Simulation summary

## pyrochlore Lu<sub>2</sub>V<sub>2</sub>O<sub>7</sub>
PBEsol+U results
remark: without LO-TO splitting
highest zone-center phonon: 755 cm-1

## tetragonal nickel rhodite
r2SCAN+U results
remark: has imaginary modes; without LO-TO splitting
highest zone-center phonon: 613 cm-1

## boron monoselenide in No. 164
r2SCAN+rVV10 results
remark: without LO-TO splitting
highest zone-center phonon: 1041 cm-1

## La3Ni4Ga2 in C2/m
r²SCAN results
remark: without LO-TO splitting
highest zone-center phonon: 252 cm-1

## BiSbTe2S in R3m
r2SCAN+rVV10 results
remark: without LO-TO splitting
highest zone-center phonon: 205 cm-1

## Cu<sub>2</sub>HgGeSe<sub>2</sub>S<sub>2</sub> in No. 5
r²SCAN results
remark: without LO-TO splitting
highest zone-center phonon: 352 cm-1

## strontium scandate in No. 62
r²SCAN results
remark: without LO-TO splitting
highest zone-center phonon: 644 cm-1

## BiGaRuO<sub>6</sub> in No. 102
r²SCAN results
remark: without LO-TO splitting
highest zone-center phonon: 729 cm-1

## Ba<sub>3</sub>Dy<sub>4</sub>O<sub>9</sub> in No. 155
r²SCAN results
remark: has imaginary modes; without LO-TO splitting
highest zone-center phonon: 672 cm-1

## NaScAs<sub>2</sub>O<sub>7</sub> in No. 5
r²SCAN results
remark: without LO-TO splitting
highest zone-center phonon: 918 cm-1

## MgZnSeS in No. 156
r²SCAN results
remark: without LO-TO splitting
highest zone-center phonon: 349 cm-1

## potassium tetracyanidocuprate(I) in No. 161
r²SCAN results
remark: without LO-TO splitting
highest zone-center phonon: 2144 cm-1
experimental value: highest zone-centre phonon 2094 cm⁻¹ (polarized infrared spectroscopy)